Calculated properties

Crystal	Space group	Case	Method	Remark	Result	expt.
NaV2O4	P2/m	-	DFT (PBE)	-	maximum site-projected spin moment 1.181 μB	-
InAlSb2	R3m	neutral Al vacancy, 28-atom cell	hybrid DFT (HSE06)	-	maximum site-projected spin moment 0.061 μB	-
VOCl	Pmmn, orthorhombic	two-dimensional crystal, 1L	DFT (r2SCAN)	-	maximum site-projected spin moment 1.873 μB	-
MnBi2Se2Te2	R3m, rhombohedral	two-dimensional crystal, 2-layer	DFT (LDA)	-	maximum site-projected spin moment 4.431 μB	-
InAs	P3m1, trigonal	V_{In}× defect, 36-atom supercell	HSE06+D3(BJ)	-	maximum site-projected spin moment 0.109 μB	-
Li2VAlO4	-	(100) thin film, thickness t ≈ 10 Å (ordered-cell indices), Co substitution at the outermost V sites	HSE03	-	maximum site-projected spin moment 2.461 μB	-
ScFeCl6	R3, rhombohedral	two-dimensional crystal, 2-layer	HSEsol	-	maximum site-projected spin moment 4.091 μB	-
RhCu	P-6m2	(11-20) surface, 4.0 Å film	DFT (PBE)	doubtful	maximum site-projected spin moment 0.002 μB; spin polarization around the Fermi energy -2.64 %	-
La2O3	P6/mmm, hexagonal	N_{O} defect, +2% biaxial strain in the (0001) plane, 1/18 doping	DFT (PBEsol)	doubtful	maximum site-projected spin moment 0.267 μB	-
Si4CGe3	Pm, monoclinic	S_{C} defect (site 2 of 2), on 1 of 4 sublattice sites	DFT (LDA)	-	maximum site-projected spin moment 0.000 μB	-
PbFe2ZrO6	R3, rhombohedral	-	DFT (PBE)	-	maximum site-projected spin moment 3.740 μB	-
LiCoF4	P21/c	(010) surface, 9.6 Å film	DFT (r2SCAN)	not the ground state	maximum site-projected spin moment 3.052 μB	-
GeTi2VO8	Cmm2, orthorhombic	-	DFT (LDA)	-	maximum site-projected spin moment 0.952 μB	-
CrF2	P21/c	(001) surface, 11.8 Å film	hybrid DFT (HSE06)	-	maximum site-projected spin moment 3.773 μB	-
CoNiBr4	P2/m	sheet, 2 layers	rev-vdW-DF2	-	maximum site-projected spin moment 2.373 μB	-
Ge3Si3N8	P-6	neutral N vacancy (next to 3 Si), 28-atom cell	RPBE	-	maximum site-projected spin moment 0.049 μB	-
LiCrS2	C2/m	-	DFT (r2SCAN)	-	maximum site-projected spin moment 2.742 μB	LiCrS2 (P-3m1): ordered moment = 2.26 μB (for Cr, powder neutron diffraction)
AlVTe4	P2/m, monoclinic	two-dimensional crystal, 1L	DFT (LDA)	doubtful	maximum site-projected spin moment 1.178 μB	-
zinc-blende AlP	F-43m	Pb substituting for Al, 1 in 16	DFT (LDA)	-	maximum site-projected spin moment 0.071 μB	-
ScIn2GaO6	R3, rhombohedral	Pb_{Ga} defect, on 1 of 4 sublattice sites	DFT (r2SCAN)	-	maximum site-projected spin moment 0.132 μB	-
ramsdellite MnO2	Pnma, orthorhombic	-	DFT (r2SCAN)	not the ground state	maximum site-projected spin moment 2.483 μB	MnO2 (P42/mnm): ordered moment = 2.34 μB (for Mn)
GeSiN2O	Cm, monoclinic	V_{Si}× defect, 30-atom supercell	DFT (PBE)	doubtful	maximum site-projected spin moment 0.392 μB	-
MnSiSb2	P3m1, trigonal	(11-20) face, film thickness 4.0 Å	DFT (LDA)	-	maximum site-projected spin moment 4.700 μB	-
Rh3AgCu4	P3m1, trigonal	Mn_{Cu} defect (next to 6 Cu and 6 Rh), x_Mn = 25%	DFT (LDA)	doubtful	maximum site-projected spin moment 0.002 μB	-